Computed values

## Ir$_2$Co$_7$Y$_3$ (R-3m)
HSE06 results
near-Fermi-level density of states (DOS, window half-width ≈ 0.4 eV): 0.449 states/eV per atom
near-E$_F$ spin polarization: -16.69 %
largest on-site spin moment: 2.091 Bohr magnetons

## Hg$_2$ZnMgTe$_4$ (I-42m), +1% biaxial strain in the (001) plane
MACE-MPA-0 (machine-learned potential) results
strain energy: 0.882 meV per atom
mean in-plane stress (negative in compression): 0.406 GPa

## MgTlO6Br (P312)
SCAN results
volume per atom: 11.5 Å³/atom

## PdCeSi (P6$_3$/mmc)
PBEsol results
volume per atom: 19.8 Å³/atom

## BiO$_2$ (C2/c), +3% biaxial strain in the (001) plane
HSE06 results
calculated lowest direct band-gap energy E$_{dir}$: 2.034 eV
observed: unstrained BiO2 (C2/c): band gap 2.0 eV (powder)

## Ti3TaRu3Co (P4mm)
PBEsol results
C$_{44}$: 88.06 GPa
ν (Hill average): 0.312
longitudinal sound velocity v$_l$ (polycrystalline): 5.916 km s⁻¹
polycrystalline shear wave velocity: 3.091 km s⁻¹
elastic Debye temperature θ$_D$: 425.9 K

## Mg$_2$CaS$_3$ (Immm)
PBEsol results
volume per atom: 19.1 Å³/atom

## Ta$_2$ZrC$_3$ (I4/mmm), +2.4% uniaxial strain along [100]
optB88-vdW results
near-Fermi-level density of states (DOS, window half-width ≈ 0.2 eV): 0.307 states/eV per atom

## C$_4$H$_8$N$_{10}$O$_8$ (P-1), +3% biaxial strain in the (001) plane
HSE06+D3(BJ) results
calculated band gap E$_g$: 3.75 eV

## ZnCu$_3$Ni$_4$ (I4/mmm), -1.6% biaxial strain in the (100) plane
r2SCAN results
strain energy: 7.023 meV per atom
mean in-plane stress (negative in compression): -6.513 GPa

## HfZr2Ge2 (P3m1)
r2SCAN results
volume per atom: 22.5 Å³/atom

## Sn$_3$Sc$_4$Ge (Pmm2)
r2SCAN results
volume per atom: 22.7 Å³/atom

## Hf8Pt (I4/mmm)
PBEsol results
min. optical phonon freq. at Γ (imag. as negative): -47.07 cm⁻¹

## NiZrSi (P-62m)
PBEsol+DMFT results
maximum dynamically screened moment of a d shell in the paramagnetic state: 0.076 Bohr magnetons
instantaneous d-shell moment (maximum over sites): 1.028 Bohr magnetons
QP mass enhancement: 1.181

## ZnHg$_3$S$_4$ (Amm2)
SOGGA11 results
volume per atom: 26.7 Å³/atom

## In$_2$IrBa (Cmcm), at 2 GPa
r2SCAN results
near-Fermi-level density of states (DOS, window half-width ≈ 0.2 eV): 0.439 states/eV per atom

## VTa$_3$C$_2$P$_2$ (P-3m1)
r2SCAN results
formation enthalpy: -0.84 eV atom⁻¹

## AuCu2GeTe4 (I-42m)
PET-MAD-S 1.6 (machine-learned potential) results
VRH shear modulus G: 19.96 GPa
Hill-averaged Young's modulus: 53.52 GPa
C$_{11}$: 70.50 GPa
C$_{12}$: 50.38 GPa
C$_{13}$: 47.82 GPa
C$_{33}$: 70.71 GPa

## ULa$_6$O$_{12}$ (R-3), +1.5% biaxial strain in the (0001) plane
v2-sregTM results
directionally averaged hole effective mass (harmonic mean): 3.379 m0

## Fe$_3$Ta$_2$Zr (P4/mmm), no spin
r2SCAN+SOC results
remark: doubtful: it includes the strain energy of another functional's geometry
total energy with respect to the ferromagnetically initialised solution: 241.4 meV per Fe atom

## Cs2NaSbF6 (Fm-3m)
HSE06 results
volume per atom: 19.2 Å³/atom

## Pt2Cu2Zn (R-3m)
optB88-vdW results
near-Fermi-level density of states (DOS, window half-width ≈ 0.2 eV): 0.428 states/eV per atom

## Ni$_2$IrTiGe$_2$ (P4mm)
r2SCAN results
formation enthalpy: -0.37 eV atom⁻¹

## CsCl-type FeCo, +0.8% uniaxial strain along [001]
PBEsol+SOC results
near-Fermi-level density of states (DOS, window half-width ≈ 0.2 eV): 0.822 states/eV per atom
largest on-site spin moment: 2.715 Bohr magnetons
largest single-atom μ$_{orb}$ (magnitude): 0.066 Bohr magnetons
observed: unstrained FeCo (Pm-3m): ordered moment 2.9 μB (for Fe)

## Ga$_2$In$_3$As$_3$Sb$_2$ (I-4m2), -2.4% uniaxial strain along [100]
r2SCAN results
volume per atom: 28.3 Å³/atom

## Al$_4$GaBP$_6$ (P3m1)
r2SCAN results
directionally averaged hole effective mass (harmonic mean): 0.352 m0
VRH shear modulus G: 55.46 GPa
Hill-averaged Young's modulus: 139.4 GPa
C$_{11}$: 169.3 GPa
C$_{12}$: 59.35 GPa

## MgCa$_2$Si$_2$Se$_7$ (P-42$_1$m)
SCAN results
remark: doubtful: it includes the strain energy of another functional's geometry
formation enthalpy: -1.19 eV atom⁻¹

## CdMgRb$_2$F$_6$ (Fm-3m), -1% biaxial strain in the (001) plane
PBEsol results
volume per atom: 14.9 Å³/atom

## AlPtLaGe (Cmcm), +1% uniaxial strain along [010]
PBEsol results
volume per atom: 20.6 Å³/atom

## KRbCl$_2$F$_{12}$ (R-3), +1% biaxial strain in the (11-20) plane
HSE06 results
calculated band gap E$_g$: 4.66 eV

## Ag$_4$TeF$_2$ (I4/mmm)
HLE17 results
m$_e$*: 0.41 m0

## InPd$_7$ (I4/mmm), -1.5% uniaxial strain along [001]
GFN1-xTB (tight binding) results
strain energy: 1.079 meV per atom
uniaxial stress (+ tensile, − compressive): -0.781 GPa